We ran BLYP on rock-salt RbF in Fm-3m and found that its elastic stiffness coefficient c33 is 45.5 GPa, its elastic stiffness coefficient c44 is 11.0 GPa and its elastic stiffness coefficient c66 is 11.0 GPa. Experiment gives RbF (Fm-3m) a C44 of 9.1 GPa (rock salt, single crystal). When smithsonite (zinc(II) carbonate) in #167 is calculated with rev-vdW-DF2, the atomic volume is 9.5 Å3/atom. Experiment gives ZnCO3 (R-3c) a volume of 9.39 Å³/atom (diffraction). When η-carbide-type Ni₂OTi₄ is calculated with r²SCAN+D3, the elastic stiffness coefficient c33 is 322 GPa, the elastic stiffness coefficient c44 is 103 GPa and the elastic stiffness coefficient c66 is 103 GPa. When Ba₂BiInS₅ in #36 is calculated with HSE06, the computed bandgap energy is 2.33 eV. Experiment gives Ba2BiInS5 (Cmc21) an optical gap of 1.55 eV (powder, 298 K, diffuse reflectance). We ran B3LYP on Rb₂CuCl₄ (rubidium tetrachlorocuprate(II)) in #64 and found that its atomic volume is 31.6 Å3/atom. Measurements on Rb2CuCl4 (Cmce) find a volume of 28.70 Å³/atom (diffraction). We ran HSEsol on green phase BaCuDy₂O₅ (remark: 4f levels left out) and found that its computed bandgap energy is 3.68 eV. We ran BLYP on BaO₅Sm₂Zn in #62 and found that its atomic volume is 15.5 Å3/atom. When it is measured, the volume is 14.59 Å³/atom (diffraction). When rock-salt LiBr in Fm-3m is calculated with BLYP, the unit-cell parameter a is 5.620 angstrom. As measured, it has a = 5.501 Å (NaCl structure, 299 K). We ran rev-vdW-DF2 on CuCd(SeO3)2 in P21/c and found that its unit-cell parameter a is 7.585 angstrom, its lattice constant b is 10.476 angstrom, its c-axis lattice parameter is 7.219 angstrom and its unit-cell angle β is 93.77 °. We ran revPBE+D3 on alpha-Ta2C in P-3m1 and found that its unit-cell parameter a is 3.087 angstrom and its c-axis lattice parameter is 4.910 angstrom. Measurements on it find a = 3.1, c = 4.94 Å (CdI2 type (C6)). We ran PBE+D3 on sillenite Bi₁₂O₂₀Ti and found that its atomic volume is 16.1 Å3/atom. In the lab, it shows a volume of 16.09 Å³/atom (293 K, diffraction). We ran MS2 on MoO₇SeZn₂ in #4 and found that its ΔH_f is -1.48 eV atom⁻¹.